compound  symmetry  system  method  calculated minimum direct band gap [eV]  measured
ilmenite-type MgGeO3  R-3  at 6 GPa  revPBE+D3(BJ)  4.122  MgGeO3 (Pbca) at ambient pressure: optical gap = 5.68 eV (polycrystal, 295 K, diffuse reflectance)
ordered Hf₀.₅Zr₀.₅Ge₀.₅Sn₀.₅O₄  I4̄  -  DFT-PBEsol  3.538  -
Na2SO  P31m  -  PBE0@PBE  3.624  -
Al₂ZnO₄ spinel  -  -  HSE06@PBE  5.949  -
SnSi₂C₃  I4̄m2  -  SCAN  2.046  -
ordered CdSe₀.₂₅Te₀.₇₅  P3m1  (0001) biaxial strain, ε = +2%  DFT-PBE  0.348  -
Ge₃HfF₁₀  Pmmm  -  BLYP  3.087  -
Ba2PbHfO6  Fm-3m  -  DFT-r2SCAN  2.811  -
ZnSiSe₃  Cm  pressure: 1 GPa  HSE06@PBE  1.201  -
Zn₆S₅Se  P3m1  (0001) biaxial strain, ε = -2%  GLLB-SC  2.834  -
ordered In₀.₅Ga₀.₅S₀.₅Se₀.₅  R3m  (0001) biaxial strain, ε = +1.6%  HSE06@PBE  0.897  -
SnPbBr₂I₂  Pm  -  DFT (LDA)  1.681  -
SnZnO₃  R32  (0001) biaxial strain, ε = -2.4%  HSE06@PBE  2.908  unstrained SnZnO3 (R-3): optical gap = 3.7 eV (at an unstated temperature, by optical absorption)
PbO  -  2D sheet, in-plane εxx = εyy = +1%  DFT-PBE  2.370  -
GeBi₂Te₄  -  2D sheet, in-plane εxx = εyy = -0.5%  DFT-PBEsol  0.693  -
Ti₂ZrPb₃O₉  Cmmm  -  DFT-r2SCAN  2.510  -